We ran MACE-MPA-0 (machine-learned potential) on ilmenite CdO3Ti (-1% biaxial strain in the (0001) plane) and found that its volume is 12.1 Å³/atom. In experiments on unstrained CdO3Ti (R-3), the volume is 11.85 Å³/atom (diffraction).

We ran GGA-PBEsol on Ni and found that its volume is 10.4 Å³/atom. When it is measured, the volume is 10.94 Å³/atom (293 K, diffraction).

We ran GGA-PBE on Al2Ir [P4/mmm] and found that its volume is 17.3 Å³/atom.

We ran PET-OMat-S (machine-learned potential) on NbWMo2 [P2/m] (-2% biaxial strain in the (001) plane) and found that its volume is 16.1 Å³/atom.

When ordered Sn3P0.5As1.5 [R-3m] (at 0.5 GPa) is calculated with r²SCAN, the volume is 29.8 Å³/atom.

When SnSi4C5 [P3m1] (+1% uniaxial strain along [0001]) is calculated with MACE-MPA-0 (machine-learned potential), the volume is 11.7 Å³/atom.

When AgNbO3 [Cmcm] is calculated with MACE-MPA-0 (machine-learned potential), the volume is 12.6 Å³/atom. When AgNbO3 (Pbcm) is measured, the volume is 12.15 Å³/atom (292 K, diffraction).

We ran GGA-PBE on SnSi2Ge3 [P3m1] (-2.4% biaxial strain in the (11-20) plane) and found that its volume is 23.7 Å³/atom.

When delta-NW [P-6m2] is calculated with SevenNet-0 (machine-learned potential), the volume is 10.4 Å³/atom. Experiment gives it a volume of 10.23 Å³/atom (diffraction).

We ran RPBE on GePdPtSi [Pmc21] and found that its volume is 16.4 Å³/atom.

We ran LDA on F4InK [I-4m2] and found that its volume is 15.5 Å³/atom.

When Nd2CuO4 [I4/mmm] is calculated with GGA-PBEsol, the volume is 12.7 Å³/atom. In the lab, it shows a volume of 13.57 Å³/atom (293 K, diffraction).

We ran r²SCAN on Ca3Ga [Fm-3m] and found that its volume is 30.4 Å³/atom.

We ran GGA-PBE on BrNa [F-43m] and found that its volume is 36.7 Å³/atom. Experimentally, BrNa (Fm-3m) has a volume of 26.65 Å³/atom (305 K, diffraction).

When NbO4Sb [P4/mmm] is calculated with SevenNet-0 (machine-learned potential), the volume is 11.6 Å³/atom. Experimentally, NbO4Sb (Pna21) has a volume of 13.47 Å³/atom (diffraction).

We ran LDA on simple cubic Si and found that its volume is 15.6 Å³/atom. In the lab, Si (Fd-3m) shows a volume of 20.02 Å³/atom (298 K, diffraction).